Computed values

MACE-MPA-0 (machine-learned potential) predicts that theta-alumina has a volume of 9.7 Å³ per atom. Measurements on it find a volume of 9.37 Å³/atom (diffraction). r2SCAN meta-GGA gives Ba2Sr2IrS6 (space group R32) a volume of 25.6 Å³ per atom.